We ran MACE-MPA-0 (machine-learned potential) on LaZn<sub>2</sub>GaAl (space group No. 44) and found that its average volume per atom is 20.1 A^3/atom.
We ran HSE12s on BeMg<sub>3</sub>Se<sub>2</sub>Te<sub>2</sub> (space group No. 25) and found that its average volume per atom is 27.0 A^3/atom.
When Na<sub>3</sub>InP<sub>2</sub> (space group No. 72) (under biaxial strain of -3% in the (001) plane) is calculated with WC, the average volume per atom is 23.7 A^3/atom. When unstrained Na3InP2 (P21/c) is measured, the volume is 22.15 Å³/atom (diffraction).
We ran AFQMC on 3C-SiC (space group No. 216) and found that its average volume per atom is 10.4 A^3/atom. Experiment gives it a volume of 10.35 Å³/atom (diffraction).
We ran DFT-HSE06 on Sn<sub>2</sub>Ge<sub>5</sub>C (space group No. 35) and found that its average volume per atom is 22.3 A^3/atom.
When Sn<sub>2</sub>GeSiO<sub>8</sub> (space group No. 65) is calculated with DFT-r2SCAN, the average volume per atom is 10.3 A^3/atom.
We ran DFT-r2SCAN on Ni<sub>4</sub>Al<sub>3</sub>In<sub>5</sub> (space group No. 215) and found that its average volume per atom is 17.8 A^3/atom.
When CaNbP (space group No. 129) is calculated with PET-MAD-S 1.6 (machine-learned potential), the average volume per atom is 19.8 A^3/atom.
When Ni<sub>2</sub>In<sub>3</sub> (space group No. 164) ([11-20] axis strained uniaxially by -0.8%) is calculated with MACE-MPA-0 (machine-learned potential), the average volume per atom is 18.2 A^3/atom. When unstrained Ni2In3 (P-3m1) is measured, the volume is 17.65 Å³/atom (diffraction).
We ran MACE-MPA-0 (machine-learned potential) on B19 TiPt (space group Pmma) (+2% biaxial strain in the (001) plane) and found that its average volume per atom is 16.0 A^3/atom. In experiments on unstrained TiPt (Pm-3m), the volume is 16.26 Å³/atom (diffraction).
When CdHg<sub>3</sub>ZnTe<sub>5</sub> (space group No. 160) is calculated with PET-OMat-S (machine-learned potential), the average volume per atom is 35.3 A^3/atom.
We ran DFT-r2SCAN on CsO<sub>3</sub>Br (space group No. 160) and found that its average volume per atom is 20.1 A^3/atom.
We ran BEEF-vdW on HfNb<sub>2</sub>C<sub>3</sub> (space group No. 164) and found that its average volume per atom is 11.7 A^3/atom.
We ran MACE-MPA-0 (machine-learned potential) on Sr<sub>3</sub>Al<sub>2</sub>Se<sub>6</sub> (space group No. 139) and found that its average volume per atom is 27.3 A^3/atom.
We ran PET-OMat-S (machine-learned potential) on BaSr<sub>2</sub>S<sub>3</sub> (space group No. 164) and found that its average volume per atom is 29.7 A^3/atom.
We ran DFT (LDA) on Zn<sub>5</sub>S<sub>3</sub>SeTe (space group No. 44) and found that its average volume per atom is 20.8 A^3/atom.